Computed values

## α-GeTe, Sb_Te defect, substitution level 1/16
r2SCAN results
remark: doubtful: it includes the strain energy of another functional's geometry
ΔE_sub: 0.73 eV

## Zr₄C₃N [Pm3̄m, #221]
SevenNet-0 (machine-learned potential) results
heat of formation: -1.11 eV per atom

## MgSiAs₂ [Pna2₁, #33], (010)-oriented surface, d_slab = 12.6 Å
HSE06@PBE results
computed direct band gap: 2.168 eV
lab value: bulk MgSiAs2 (I-42d): optical gap = 1.83 eV (at an unstated temperature)

## ordered Ga₀.₅Al₁.₅O₃ [R3, #146], Al_Ga⁰ defect, 40-site supercell
PBEsol results
mean outward relaxation of the nearest neighbours around the defect: -0.052 Å
max. displacement of host atoms: 0.065 Å

## LuInO₃ [C2/m, #12], (100)-oriented surface, d_slab = 11.7 Å
PBE results
γ_surf: 0.95 J/m^2

## FeRh, film, in (110) orientation,, thickness t ≈ 8 Å
PBEsol results
a: 2.966 Å
unit-cell edge length b: 4.195 Å
mean nearest-neighbour distance: 2.527 Å
z_max − z_min of the atomic positions: 6.385 Å

## RhAsSe₃ [C2/m, #12]
LDA results
DOS near EF (about ±0.4 eV): 0.175 states/eV per atom

## beta-GaS [P6₃/mmc, #194], S_Ga⁰ defect, 32-site supercell
LDA results
total spin moment per cell: 1 Bohr magnetons
maximum spin magnetic moment on a single atom: 0.434 Bohr magnetons

## TaMo4 [R-3m], (0001) surface, 13.7 Å film
PBE results
remark: doubtful: it includes the strain energy of another functional's geometry
γ_surf: 2.95 J/m^2

## CoCu [P4/mmm, #123]
PBEsol results
density: 9.252 g/cc
mean nearest-neighbour distance: 2.436 Å
average nearest-neighbor distance around Cu (CN = 12): 2.498 Å
average nearest-neighbor distance around Co (CN = 12): 2.498 Å

## Ir₄ZnAlB₄ [C2/m, #12]
PET-OMat-S (machine-learned potential) results
remark: doubtful: it relaxed to a cell whose proportions differ from the given one's by over 8%; without LO-TO splitting
highest-frequency Γ mode without LO–TO splitting: 647 cm⁻¹

## TiTa2NbAl12 [Pmmm], neutral Ta-on-Al antisite (site 2 of 6), 32-atom cell
r2SCAN results
mean outward relaxation of the nearest neighbours around the defect: 0.023 Å
max. displacement of host atoms: 0.062 Å

## BiSbSeTe2 [R3m]
PBEsol+D3(BJ) results
mean atomic volume: 29.0 Å³ per atom

## ZnS, film, in (101̄0) orientation,, thickness ≈ 10 Å, Te substituted for the outermost S
PBEsol results
E_vac − E_VBM: 4.36 eV

## Ge₂SiC [P3m1, #156], v_Ge⁰ defect (next to 3 Ge and 1 Si), 32-site supercell
PBEsol results
DOS near EF (about ±0.4 eV): 0.158 states/eV per atom

## MgZr₂O₅ [Cmcm, #63], (001)-oriented surface, d_slab = 15.6 Å
PBEsol results
γ_surf: 1.63 J/m^2